35 nm As-doped Si (3×10²⁰ cm⁻³) on B-doped Si (1×10¹⁸ cm⁻³) after annealing at 1200 °C for 0.05 s | Our DFT code (PBEsol) | drive-in 3.90 nm | sheet resistance 183 Ω/sq | slope at the junction 0.578 nm/decade | active dopant at the surface 18.8 10¹⁹ cm⁻³
InLiF4 in Pbcn, against: InP | G0W0@r2SCAN | computed band gap by G0W0 8.90 eV
thallium iodide in I4/mmm | HSE06 | computed least direct gap 3.21 eV [measured: TlI (Cmcm): band gap = 2.8 eV]
BaRh in Cmcm, (010) surface | r2SCAN | surface energy 0.33 J/m²
aluminum-doped 4H-SiC with a doping concentration of 10^20.25 cm⁻³, annealed at 1200 °C after growth at 1700 °C, an anion share of 1 and a hydrogen pressure of 10^−1 bar | Our DFT code (r2SCAN) (remark: hydrogen from H2 or its compound with the anion, whichever gives it the lower chemical potential) | log10 of the holes per cm³ 19.90 | acceptor level 0.160 eV | log10 of the compensating charge per cm³ 15.83 | supersaturation 0.0660 eV
SnIn3Br5 in P21/m, (101) surface | r2SCAN+rVV10 | surface energy 0.17 J/m²
Sc2O2Se in I4/mmm | r2SCAN+rVV10 | density 4.57 g/cm³ | cohesive energy 6.58 eV/atom
HfO2: monoclinic HfO2 with 1 Mg and 1 O added, in charge state +2, structure d8e15c | Our DFT code (PBEsol) | energy from the start -0.07 eV
BO2-terminated Ir/BaZrO3 interface at −2% strain with Sr and Ti in the interfacial region of the oxide | Our DFT code (PBEsol) | dead layer 0.223 Å of SiO₂ | work of separation 3.41 J/m²
CaH2S2 in P-3m1 | r2SCAN | computed band gap 3.91 eV
Rh3Ce in Pm-3m | PBE | net magnetic moment 0.00 μB per atom
Si: the Si(001) surface with 4 Cl added and 2 Si removed, structure 72a804 | Our DFT code (PBEsol) | energy from the start -0.71 eV
MnF2 in P-3m1 | r2SCAN+rVV10 | volume 12.8 Å³ per atom [measured: MnF2 (P42/mnm): volume = 13.10 Å³/atom (diffraction)]
InPd2Sr2 in C2/c, (110) surface | r2SCAN | work function 2.26 eV
Heusler SnMnPd2 | r2SCAN | largest atomic moment 4.21 μB | magnetisation 0.78 T | size of the spin polarisation at Fermi level 10 % [measured: ordered moment = 4.2 μB (for Mn), saturation moment per atom = 1.06 μB (L21, spontaneous magnetisation at 4.2 or 5 K)]
Pt2Ba2SiAs in P21 | r2SCAN | density 8.41 g/cm³ | energy above competing phases -14 meV/atom | cohesive energy 4.96 eV/atom | states at Fermi level 0.31 per eV per atom
niobium oxytrifluoride in Cmcm, (100) surface | r2SCAN+rVV10 | ionization potential 9.99 eV
Pt2IrY5Sb2 in Cmcm | r2SCAN+rVV10 | volume 24.8 Å³ per atom
plutonium monosulfide in R-3m | PBEsol | energy to lift an f electron into the empty bands, in the Hubbard-I limit 2.4 eV
NiGd3 in Cmcm, hydrogen at an interstitial site | r2SCAN | binding energy of one added H atom 0.90 eV | volume that one added H atom takes up 1.3 Å³ | change of the cell's net moment with one H atom added -0.48 μB
Er2FeSi2 in C2/m | r2SCAN | density 7.93 g/cm³ | energy above competing phases 1 meV/atom | states at Fermi level 0.36 per eV per atom
F|Si1Ge1|F at −3% strain with 20×10¹² holes per cm² | Our DFT code (LDA, charged gate) | Stark shift of the gap -68 meV
W Σ5(210) CSL boundary with two atoms of boron | VASP (PBEsol) | boundary energy -3.35 J/m² | work of separation 6.24 J/m² | boundary expansion 0.721 Å
Si with 1×10¹⁶ cm⁻³ Al at +0.35% strain | VASP (PBEsol) | binding energy 40.7 meV | rms radius 2.65 nm | freeze-out temperature 105 K